Calculated properties

TiTaAlC (P-3m1) by r2SCAN+SOC → volume 14.1 Å3/atom
Zn2SnSe4 (No. 111) by PET-MAD-S 1.6 (machine-learned potential) → formation enthalpy -0.65 eV atom⁻¹
Mg2PN3 (Cmc21), +1% biaxial strain in the (100) plane by DFT (r2SCAN) → a 9.649 Å, b 5.702 Å, length of lattice vector c 4.739 Å, density ρ 3.098 g/cc, average distance from each atom to its closest neighbor 1.778 Å, minimum first-shell coordination distance d_min of N 1.616 Å; vs observed: Mg2PN3 (Cmc21): a = 9.759, b = 5.635, c = 4.743 Å (diffraction, on the paper's own axes)
Sr2Au2AsPO8 (No. 38) by PBEsol+D3(BJ) → calculated bandgap energy 1.28 eV
TiTa2VC2 (No. 6) by DFT (r2SCAN) → a 4.834 Å, b 3.068 Å, length of lattice vector c 5.197 Å, density ρ 10.48 g/cc, average distance from each atom to its closest neighbor 2.096 Å, conventional unit cell angle β 94.69 °
NbRh2 (Cmcm) by hybrid DFT (HSE06) → calculated bandgap energy 0.00 eV
Al4P3As (No. 160) by OFR2 → calculated minimum direct band gap 2.356 eV
Be2CdZnSe4 (R3m) by DFT (PBEsol) → θD from elastic constants 296.1 K